When cubic perovskite lanthanum aluminum oxide (uniaxially strained by -1% along [110]) is calculated with PBE, the volume per atom is 11.0 A^3/atom. In experiments on unstrained LaAlO3 (Pm-3m), the volume is 11.08 Å³/atom (diffraction).

We ran Stillinger-Weber (force field) on Hg5STe4 (R3m) and found that its volume per atom is 31.7 A^3/atom.

When gadolinium scandium oxide (Pnma) (uniaxially strained by -3% along [100]) is calculated with PBE, the volume per atom is 12.7 A^3/atom. As measured, unstrained GdScO3 (Pnma) has a volume of 12.47 Å³/atom (diffraction).

We ran r2SCAN on KMgBiH6 (P3m1) and found that its volume per atom is 16.1 A^3/atom.

We ran PBEsol on GeTaCSn (P3m1) and found that its volume per atom is 18.4 A^3/atom.

We ran PET-OMAD-S (machine-learned potential) on W2MoO9 (Cmmm) (at 5 GPa) and found that its volume per atom is 14.6 A^3/atom.

We ran CHGNet 0.3.0 (machine-learned potential) on GeSi2O6 (C222) and found that its volume per atom is 14.9 A^3/atom.

We ran MACE-MPA-0+D3(BJ) (machine-learned potential) on Sr2HfTiO6 (P4/mmm) and found that its volume per atom is 13.0 A^3/atom.

When nickel cobalt sulphide (Fd-3m) (-0.75% biaxial strain parallel to (001)) is calculated with PBEsol, the volume per atom is 13.8 A^3/atom.

We ran PBE on BaAg2ZrTe4 (Cmm2) (at 4 GPa) and found that its volume per atom is 30.8 A^3/atom.

We ran PBE+D3(BJ) on CoSnH3 (Cmcm) and found that its volume per atom is 10.0 A^3/atom.

When Al2B3N2P3 (Cm) is calculated with MACE-MPA-0 (machine-learned potential), the volume per atom is 12.3 A^3/atom.